First-principles data

With r2SCAN, we obtain for Y3O2 (space group R-3m, no. 166) an E_form of -2.43 eV per atom. With PET-OMat-S (machine-learned potential), we obtain for HfVO4 (space group C2/m, no. 12) (+2.4% biaxial strain in the (001) plane) a V/N of 13.9 Å^3/atom. With HSE06, we obtain for Hf3Zr3FeSb2 (space group P-62m, no. 189) an electronic density of states near the Fermi level (within about 0.2 eV) of 0.555 states/eV per atom. Calculations on Mn8FeCoZn2 (space group I4/mmm, no. 139) with PBEsol (remark: not the ground state; doubtful) yield an elastic stiffness constant C13 of 128.9 GPa, an elastic stiffness constant C33 of 264.0 GPa, an elastic stiffness constant C44 of 161.0 GPa, a maximum local spin moment of 1.759 Bohr magnetons, an isotropic Poisson ratio (VRH) of 0.234 and a longitudinal sound velocity vl (polycrystalline) of 6.115 km s⁻¹. With rev-vdW-DF2, we obtain for Ga2AlN2Sb (space group P63mc) (at 1.5 GPa) (remark: doubtful) an electronic density of states near the Fermi level (within about 0.4 eV) of 0.201 states/eV per atom. Calculations on CsNbO3 (space group P4mm) with WC yield a lowest optical phonon frequency at Γ (imaginary shown as negative) of 89.26 cm⁻¹. Calculations on Sc3BiSe2 (space group Immm) (on the lattice of Sc3BiTe2) with PBEsol yield a computed Eg of 0.00 eV. Calculations on tetragonal indium(II) telluride with HSE06 yield an onset of the high-absorption region (α ≥ 10/μm) of 1.965 eV, an optical reflectance for 589 nm light of 40.74 %, a refractive index n (λ = 589 nm) of 4.445, an optical constant k at λ = 589 nm of 0.599, a refractive index n (λ = 193 nm) of 1.126 and an optical constant k at λ = 193 nm of 2.213. With HISS, we obtain for CaIn2Sb (space group P4/mmm) (at 3 GPa) an electronic density of states near the Fermi level (within about 0.2 eV) of 0.405 states/eV per atom. With optB88-vdW, we obtain for elemental silicon (space group I4/mmm, no. 139) a computed Eg of 0.00 eV. In the lab, Si (diamond, Fd-3m) shows a band gap of 1.14 eV. Calculations on ZrW2Se8 (space group P-3m1, no. 164) with HSEsol yield a computed Eg (direct) of 0.801 eV. With PBEsol, we obtain for Co2Pb3 (space group P-3m1, no. 164) a V/N of 19.8 Å^3/atom. Calculations on Ag3TlZrS4 (space group P-43m) with HSE06 yield a V/N of 27.9 Å^3/atom. Calculations on Ca2AgCuAs2 (space group P-6m2, no. 187) with MACE-MPA-0 (machine-learned potential) yield a G_VRH of 30.65 GPa, a polycrystalline Young's modulus (Hill) of 77.82 GPa, an elastic stiffness constant C11 of 127.7 GPa, an elastic stiffness constant C12 of 54.43 GPa, an elastic stiffness constant C13 of 34.74 GPa and an elastic stiffness constant C33 of 56.23 GPa. Calculations on Au3RuF7 (space group Imm2, no. 44) with LDA yield a magnetic moment of 0.22 μB per atom. With B3PW91, we obtain for gadolinium sulfofluoride (space group P4/nmm, no. 129) a magnetic moment of 2.33 μB per atom. Calculations on RbBiCl6 (space group R-3m, no. 166) with PET-OMat-S (machine-learned potential) (remark: without LO-TO splitting) yield a top zone-centre optical mode of 274 cm⁻¹. With PET-OMat-S (machine-learned potential), we obtain for IrC6N6H3 (space group P-31m, no. 162) (remark: without LO-TO splitting) a top zone-centre optical mode of 2308 cm⁻¹. With LDA, we obtain for Rb2AgNiF6 (space group Fm-3m, no. 225) a magnetic moment of 0.10 μB per atom. With SCAN, we obtain for HfPtTe4 (space group P2/m) an electronic density of states near the Fermi level (within about 0.2 eV) of 0.275 states/eV per atom. Calculations on Ga2Si2O7 (space group C2/m, no. 12) (-3.6% uniaxial strain along [001]) with LDA yield a conduction-band effective mass of 0.40 m_e. With LDA, we obtain for strontium indium oxide (space group Ama2, no. 40) a computed Eg (direct) of 1.215 eV. Experimentally, SrIn2O4 (Pnma) has an optical gap of 3.8 eV (from a Tauc plot, at an unstated temperature, by diffuse reflectance, on a powder). With HSE06, we obtain for Fe7Pd9 (space group I4/mmm) (remark: not the ground state) an electronic density of states near the Fermi level (within about 0.4 eV) of 0.201 states/eV per atom, a spin polarisation of the electronic states near the Fermi level of 12.19 % and a maximum local spin moment of 3.647 Bohr magnetons. With HSE06, we obtain for SrTaNO2 (space group Pmc21, no. 26) (+2% uniaxial strain along [010]) a computed Eg of 2.40 eV. In the lab, unstrained SrTaNO2 (I4/mcm) shows a band gap of 2.1 eV.